Computed values

LAK run on K1 P1 Zn1 (P63/mmc) finished: volume = 24.6 A^3/atom; vs experiment: volume = 24.48 Å³/atom (diffraction)